compound & symmetry & system & method & result & measured \\
\hline
NbMoCN & #187 & superlattice period 4 + 4 & PBEsol+DMFT & largest paramagnetic-state d-shell local moment at long times 0.201 μB; maximum equal-time d-shell moment 1.739 μB; quasiparticle mass enhancement factor m*/m$_{b}$ 1.149 & - \\
ZrV$_{2}$C & #63 & - & PBEsol & formation energy from the elements -0.37 eV per atom & - \\
AgScS2 & I-42d & - & PBEsol & CBM effective mass 0.84 mₑ & - \\
PbAt$_{2}$ & - & isolated sheet, double layer, interlayer rotation 180°, At–At eclipsed across the interface & TASK & VBM depth below vacuum 6.06 eV & - \\
LaRuGe & #129 & - & AM05 & DOS within ~0.4 eV of E$_{F}$ 0.701 states/eV per atom & - \\
U$_{2}$BiSbTe$_{2}$ & #11 & superlattice period 2 + 2 & AM05 & net magnetization 0.84 μB per atom & - \\
L12 MnNi$_{3}$ & - & - & PBEsol & mean atomic volume 10.8 Å3/atom & volume 11.60 Å³/atom (diffraction) \\
Sc$_{4}$AuCu$_{2}$Cd & #166 & - & HSE12s & mean atomic volume 19.3 Å3/atom & - \\